Calculated properties

| crystal | symmetry | case | functional | remark | result | experimental value |
|---|---|---|---|---|---|---|
| rock salt TiC | - | - | TPSS | - | DOS within ~0.4 eV of E<sub>F</sub> 0.154 states/eV per atom | - |
| Sc4AgRh3 | Im-3m | - | PBEsol | - | mass density 7.323 g/cm^3; ⟨d<sub>NN</sub>⟩ 2.800 Å; unit cell dimension a 6.467 Å; mean separation ⟨d⟩ between rhodium and its 8 closest neighbors 2.800 Å; mean separation ⟨d⟩ between silver and its 8 closest neighbors 2.800 Å | - |
| tetragonal Al<sub>2</sub>Pt | #139 | - | LDA | - | DOS within ~0.2 eV of E<sub>F</sub> 0.234 states/eV per atom; mean Fermi speed 9.703 10⁵ m/s | - |
| Ca3NSb | Pm-3m | +2.4% uniaxial strain along [001] | PBEsol | - | incompressibility 58 GPa | - |
| NaPF6 | Fm-3m | +3% biaxial strain in the (001) plane | r²SCAN | - | theoretical direct gap E<sub>g</sub>,dir 8.205 eV | - |
| cubic NbWMoNi | #216 | - | PBEsol | - | mass density 12.09 g/cm^3; ⟨d<sub>NN</sub>⟩ 2.680 Å; unit cell dimension a 6.189 Å; mean distance between the niobium site and the 8 closest atoms 2.680 Å | - |
| WZ AlAs | - | - | LAK | - | average volume per atom 23.6 A^3/atom | AlAs (F-43m): volume 22.67 Å³/atom (diffraction) |
| tetragonal BeSO<sub>4</sub> | #82 | - | PBEsol | - | unit cell dimension a 4.520 Å; unit-cell parameter c 6.929 Å; mass density 2.465 g/cm^3; ⟨d<sub>NN</sub>⟩ 1.505 Å | a = 4.493, c = 6.894 Å (tetragonal), density 2.5 g/cm³ (tetragonal, 298 K) |
| tetragonal NbTi<sub>3</sub>N<sub>4</sub> | #123 | - | GFN1-xTB (tight binding) | without LO-TO splitting | highest Γ-point phonon frequency 458 1/cm | - |
| trigonal La<sub>2</sub>O<sub>2</sub>Se | #164 | - | PBEsol | - | average volume per atom 20.1 A^3/atom | volume 20.44 Å³/atom (diffraction) |
| orthorhombic ScGa<sub>2</sub>YN<sub>4</sub> | #65 | - | LDA | doubtful: it includes the strain energy of another functional's geometry | E<sub>form</sub> -1.13 eV atom⁻¹ | - |
| tetragonal BeZnS<sub>2</sub> | #115 | +1% uniaxial deformation along [100] | PBEsol | - | ν (Hill average) 0.273; aggregate compressional wave velocity V<sub>P</sub> 6.552 km/s; shear sound speed (polycrystalline) 3.664 km/s; Debye temperature from elastic constants 475.8 K | - |